Ca(N3)2 (Fddd): calculated and measured properties

Density
- calculated, r2SCAN: 2.24 g/cm³
- calculated, PBE: 2.14 g/cm³
- calculated, B3LYP: 2.14 g/cm³
- calculated, HSE06: 2.19 g/cm³
- calculated, r²SCAN+rVV10: 2.28 g/cm³
- calculated, r²SCANh: 2.24 g/cm³
- measured: 2.2 g/cm³

Formation energy
- calculated, PBEsol: -0.241 eV/atom
- calculated, r²SCANh: -0.168 eV/atom
- calculated, PET-OMAD-S (machine-learned potential): -0.298 eV/atom
- calculated, HSE06: -0.057 eV/atom
- calculated, PBE: -0.121 eV/atom
- calculated, r2SCAN: -0.201 eV/atom
- calculated, SevenNet-l3i5 (machine-learned potential): -0.217 eV/atom
- calculated, SG4: -0.188 eV/atom
- calculated, r²SCAN+rVV10: -0.262 eV/atom
- calculated, B3LYP: -0.03 eV/atom
- calculated, LDA: -0.626 eV/atom
- calculated, PET-MAD-S 1.6 (machine-learned potential): -0.247 eV/atom
- calculated, the RPA on formation and cohesion (on r²SCAN's orbitals): 0 eV/atom
- calculated, r²SCAN+D3(BJ): -0.245 eV/atom
- measured: 14.6 kJ/mol, or 0.0216 eV/atom (formation enthalpy)
- measured: 3.5 kcal/mol, or 0.0217 eV/atom (formation enthalpy, 298 K)
- measured: 46.15 kJ/mol, or 0.06833 eV/atom (formation enthalpy, thermochemical measurement)
- measured: 14 kJ/mol, or 0.0207 eV/atom (formation enthalpy, orthorhombic)

Bulk modulus
- calculated, r²SCAN+rVV10: 55 GPa
- calculated, PBEsol: 50.31 GPa
- calculated, HSE06: 46.83 GPa
- calculated, r2SCAN: 52 GPa
- calculated, PET-OMAD-S (machine-learned potential): 46.81 GPa
- measured: 31 GPa